3R-YCuO$_2$, Pb-on-Y substitution (Pb$_{Y}$), substitution level 1/7 by hybrid DFT (HSE06) => calculated widest gap near the Fermi level 3.297 eV, calculated gap between filled and empty levels 0.736 eV, net spin moment of the cell 1 μB, largest spin moment on one atom 0.189 μB [measured: undoped YCuO2 (phase not stated): optical gap 3.5 eV]
Cd$_5$ZnS$_6$ (R3), Cl-on-S substitution (Cl$_{S}$) (site 4 of 4), substitution level 1/12 by optB86b-vdW => calculated widest gap near the Fermi level 0.977 eV, calculated gap between filled and empty levels 0.000 eV
Sr2ZnTe2F2 (P-4m2) by DFT (r2SCAN) => calculated widest gap near the Fermi level 2.284 eV, calculated gap between filled and empty levels 2.284 eV
Zn4S3Se (Pmc21) by DFT (r2SCAN) => calculated widest gap near the Fermi level 2.359 eV, calculated gap between filled and empty levels 2.359 eV
MgCN$_2$ (R-3m) by GAM => calculated widest gap near the Fermi level 3.928 eV, calculated gap between filled and empty levels 3.928 eV
ordered InP$_{0.75}$As$_{0.25}$ (Pmm2), Sb-on-As substitution (Sb$_{As}$), substitution level 1/4 by evGW0@r²SCAN => calculated widest gap near the Fermi level 0.729 eV, calculated gap between filled and empty levels 0.729 eV
RbTlIn$_2$I$_4$ (P2/m), Hg-on-Tl substitution (Hg$_{Tl}$), substitution level 1/4 by DFT (LDA) => calculated widest gap near the Fermi level 1.537 eV, calculated gap between filled and empty levels 0.000 eV
ordered GaP$_{0.5}$As$_{0.5}$ (Pmc2$_1$), Al-on-Ga substitution (Al$_{Ga}$) (site 4 of 4), 6.25% Al doping by hybrid DFT (HSE06) => calculated widest gap near the Fermi level 1.954 eV, calculated gap between filled and empty levels 1.954 eV [measured: undoped GaP0.5As0.5 (alloy, F-43m): band gap 2.0 eV (300 K)]
CdZn$_2$S$_3$ (Cm), neutral Cd-site vacancy (V$_{Cd}$) (site 1 of 2), cell size N$_{atoms}$ = 36 by DFT (r2SCAN) => calculated widest gap near the Fermi level 2.257 eV, calculated gap between filled and empty levels 0.000 eV
HgZn$_2$S$_2$Se (R3m), neutral S self-interstitial (S$_{i}$), cell size N$_{atoms}$ = 24 by DFT (r2SCAN) => calculated widest gap near the Fermi level 0.661 eV, calculated gap between filled and empty levels 0.000 eV
ordered CdS$_{0.25}$Se$_{0.75}$ (Pmm2), neutral Cd-site vacancy (V$_{Cd}$) (next to 2 S and 2 Se), cell size N$_{atoms}$ = 32 by hybrid DFT (HSE06) => calculated widest gap near the Fermi level 1.677 eV, calculated gap between filled and empty levels 0.000 eV
ordered Sc$_{0.5}$In$_{0.25}$Al$_{0.25}$N (P4/mmm) by r²SCAN+rVV10 => calculated widest gap near the Fermi level 1.258 eV, calculated gap between filled and empty levels 1.258 eV
perovskite ZnGeO$_3$ (Pnma) by mBJ => calculated widest gap near the Fermi level 3.720 eV, calculated gap between filled and empty levels 3.720 eV
calcite-type FeBO3 (R-3c), neutral O vacancy, 40-atom cell by hybrid DFT (HSE06) => calculated widest gap near the Fermi level 0.832 eV, calculated gap between filled and empty levels 0.379 eV, net spin moment of the cell 0.000 μB, largest spin moment on one atom 4.235 μB
CdIn$_4$P$_4$S (R3m), Al-on-In substitution (Al$_{In}$) (site 4 of 4), substitution level 1/16 by GW (G₀W₀@PBE) => calculated widest gap near the Fermi level 1.153 eV, calculated gap between filled and empty levels 1.153 eV
quadruple perovskite Al₄Mn₃YO₁₂, manganese-site lead, substituted fraction x = 1/6 by DSH (remark: not the ground state; doubtful) => calculated widest gap near the Fermi level 1.882 eV, calculated gap between filled and empty levels 1.882 eV, net spin moment of the cell 19 μB
V$_2$CdBr$_6$, 2D sheet by HISS => calculated widest gap near the Fermi level 4.605 eV, calculated gap between filled and empty levels 4.605 eV, largest spin moment on one atom 2.757 μB
KNbO$_3$ (Amm2), Cs-on-K substitution (Cs$_{K}$), 16.7% Cs doping by mTASK => calculated widest gap near the Fermi level 3.502 eV, calculated gap between filled and empty levels 3.502 eV
CaGa$_4$O$_7$ (C2/c) by HLE16 => calculated widest gap near the Fermi level 4.120 eV, calculated gap between filled and empty levels 4.120 eV
Li$_2$YBiTe$_4$ (P2/m) by TPSSh => calculated widest gap near the Fermi level 1.836 eV, calculated gap between filled and empty levels 1.836 eV
ordered Rb$_{0.5}$K$_{1.5}$AuP (Pm), Cs-on-K substitution (Cs$_{K}$) (site 2 of 3), substitution level 1/12 by hybrid DFT (HSE06) => calculated widest gap near the Fermi level 1.458 eV, calculated gap between filled and empty levels 1.458 eV
LiBa$_4$Ta$_3$O$_{12}$ (Im-3m), neutral Li-on-Ta antisite (Li$_{Ta}$), cell size N$_{atoms}$ = 40 by r²SCAN+D3(BJ)-ATM (remark: doubtful) => calculated widest gap near the Fermi level 2.212 eV
ordered TiPtGe$_{0.75}$Si$_{0.25}$ (R3m), Cu-on-Pt substitution (Cu$_{Pt}$) (site 4 of 4), substitution level 1/12 by HISS (remark: doubtful: the cells may be in different spin or electronic states, so their differences needn't come from the stated change) => calculated widest gap near the Fermi level 1.028 eV, net spin moment of the cell 0.500 μB, largest spin moment on one atom 0.185 μB
Zr$_3$SiO$_8$ (I-42m), neutral Zr-site vacancy (V$_{Zr}$) (4-fold site), cell size N$_{atoms}$ = 24 by M11 (remark: doubtful) => calculated widest gap near the Fermi level 7.914 eV